Calculated properties

formula & symmetry & case & theory & remark & result & lab value \\
\hline
orthorhombic NiPtGeSi & Pmn2₁ & - & MACE-MPA-0 (machine-learned potential) & - & V/N 15 Å3/atom & - \\
MgZn2O3 & Pmm2 & - & PBE & - & unit cell dimension a 3.275 Å; cell parameter along the b axis 9.808 Å; unit cell dimension c 4.583 Å; density ρ 4.581 g/cc; average nearest-neighbor distance 1.992 Å & - \\
cubic Cr₃Si & Pm3̄n & (111) in-plane biaxial strain of -3.6%, no out-of-plane cell relaxation & LAK & - & DOS near EF (about ±0.2 eV) 0.597 states/eV per atom; strain energy 64.96 meV atom⁻¹; mean in-plane normal stress in the tension-positive convention -26.75 GPa & - \\
InBSb2 & R3m & at 3 GPa & r2SCAN+D4 & - & DOS near EF (about ±0.2 eV) 0.178 states/eV per atom; average vF 4.403 10⁵ m/s & - \\
Zr2MoN3 & Immm & - & SevenNet-l3i5 (machine-learned potential) & - & ΔEf -1.2 eV atom⁻¹ & - \\
tetragonal TiSrO₃ & I4/mcm & under uniaxial strain of +2% in the [001] direction & PBEsol & - & unit cell dimension a 5.456 Å; unit cell dimension c 7.965 Å; density ρ 5.139 g/cc; average nearest-neighbor distance 2.087 Å; smallest first-neighbour distance of oxygen 1.943 Å; largest O–ligand distance in the first coordination shell 1.991 Å & unstrained TiSrO3 (I4/mcm): a = 5.507, c = 7.796 Å (50 K); unstrained TiSrO3 (tausonite, cubic perovskite, Pm-3m): density 5.12 g/cm³ \\
alpha-Sc & - & - & PET-OMat-S (machine-learned potential) & without LO-TO splitting & highest optical phonon frequency at Γ 226 1/cm & highest zone-centre phonon 230.5 cm⁻¹ (inelastic neutron scattering) \\
monoclinic SnGeTe₂ & C2/m & (100) in-plane biaxial strain of +1.5%, no out-of-plane cell relaxation & PBE & - & calculated direct band gap 0.311 eV & - \\
hexagonal close-packed Cu & - & pressurized to 9 GPa & LDA & - & V/N 11 Å3/atom & Cu (Fm-3m) at ambient pressure: volume 11.50 Å³/atom (diffraction) \\
HfNb3N4 & C2/c & - & PBEsol & - & DOS near EF (about ±0.4 eV) 0.307 states/eV per atom & - \\
LaBiO3 & R3c & -1% uniaxial strain along [0001] & LDA & - & V/N 16 Å3/atom & - \\
orthorhombic SnMn₂S₄ & Cmmm & +2.4% (001) biaxial strain & PBEsol & - & V/N 19 Å3/atom & - \\